[r²SCAN+D4] AlIn3PAs3 [R3m], ε_[1-100] = +3%, uniaxial: theoretical min. direct gap = 0.621 eV
[PBEsol+D3] AlInPAs [R3m], +0.5% biaxial strain parallel to (0001): theoretical min. direct gap = 1.097 eV
[HSEsol] ordered AlP0.4Sb0.6 [I-4m2]: theoretical min. direct gap = 1.257 eV, directionally averaged hole effective mass (harmonic mean) = 0.248 m_0
[HSE] Sc2Hg2Cu2TeS5 [P1]: theoretical min. direct gap = 1.562 eV
[HSE] SnCaO3 [Cmcm]: theoretical min. direct gap = 4.328 eV
[r²SCAN] Ag2CdSiTe4 [I-42m], on the lattice of Ag2ZnSiTe4: theoretical min. direct gap = 0.813 eV
[HISS+SOC] LuNa3Br6 [R3]: theoretical min. direct gap = 6.100 eV
[HSE] BeHg3TeS3 [R3m]: theoretical min. direct gap = 1.271 eV
[M06-SX] AlGa5P4As2 [P3m1], +2% uniaxial deformation along [11-20], cell otherwise fixed: theoretical min. direct gap = 1.616 eV
[HSE] SnSe2 [R-3m], on the lattice of ZrSe2: theoretical min. direct gap = 1.232 eV [experiment: unstrained SnSe2 (P-3m1): smallest direct gap 1.62 eV (optical measurement)]
[HSE] AlGa3P2Sb2 [R3m]: theoretical min. direct gap = 0.309 eV
[LDA] CdPb3Se3Te [R3m]: theoretical min. direct gap = 1.222 eV
[mTASK] Li4Cs2Br5Cl [I-42m]: theoretical min. direct gap = 8.110 eV
[HSE] Sr4ZrPb3O12 [P-1], +0.8% biaxial strain in the (010) plane: theoretical min. direct gap = 2.215 eV
[HSE] MgZn4Se3Te2 [Cm]: theoretical min. direct gap = 2.211 eV
[LDA] MgSiN2 [I-42d], lattice parameters set to CdSiN2 values: theoretical min. direct gap = 3.581 eV [experiment: MgSiN2 (Pna21): smallest direct gap 6.35 eV (film, optical transmittance)]
[HSE] TaLaBa2O6 [R-3]: theoretical min. direct gap = 5.277 eV
[GW (G0W0 from HSE06)] CaO [P42/mnm]: theoretical min. direct gap = 5.216 eV [experiment: CaO (phase not stated): smallest direct gap 6.88 eV (2 K, at X)]
[HSE03] Ga3In2P3As2 [R3m]: theoretical min. direct gap = 0.768 eV
[SCAN+rVV10] Pb3SiO8 [Cmmm], on the lattice of Sn3SiO8: theoretical min. direct gap = 0.540 eV
[B3LYP+SOC] ZnGa2SiP4 [I-42m]: theoretical min. direct gap = 2.829 eV
[r²SCANh] antifluorite Li2O, +0.8% biaxial strain parallel to (110): theoretical min. direct gap = 6.929 eV
[mTASK] BiSbTe5 [Cm], ε_[010] = -3%, uniaxial: theoretical min. direct gap = 1.303 eV
[AM05] GaPSSe3 [P1], +1.5% biaxial strain parallel to (001): theoretical min. direct gap = 1.937 eV
[HSE] Sc2S3 [R-3c], +0.8% biaxial strain parallel to (11-20): theoretical min. direct gap = 2.816 eV [experiment: unstrained Sc2S3 (Fddd): band gap 2.53 eV (powder, diffuse reflection spectroscopy)]
[HSE] ordered Sn0.125Si0.875 [Pmm2]: theoretical min. direct gap = 0.958 eV
[LDA] K2AgSb [Cmcm]: theoretical min. direct gap = 1.239 eV
[HISS] VZnAgO4 [I-4], +0.8% biaxial strain parallel to (100): theoretical min. direct gap = 4.915 eV, energy relative to the unstrained structure = 0.485 meV/atom, average in-plane stress (tensile positive) = 0.622 GPa
[HSE] beta-TeO3, -1% biaxial strain parallel to (0001): theoretical min. direct gap = 3.067 eV, energy relative to the unstrained structure = 1.374 meV/atom, average in-plane stress (tensile positive) = -1.565 GPa
[HSE] InBiO3 [Pna21]: theoretical min. direct gap = 4.299 eV
[B1WC] ordered Mg0.4Cd0.6Se [R3m]: theoretical min. direct gap = 1.975 eV
[evGW0@r²SCAN] CaCu2SiTe4 [I-42m] (remark: doubtful: the k-mesh, or the interpolation on it, may be too coarse): theoretical min. direct gap = 2.016 eV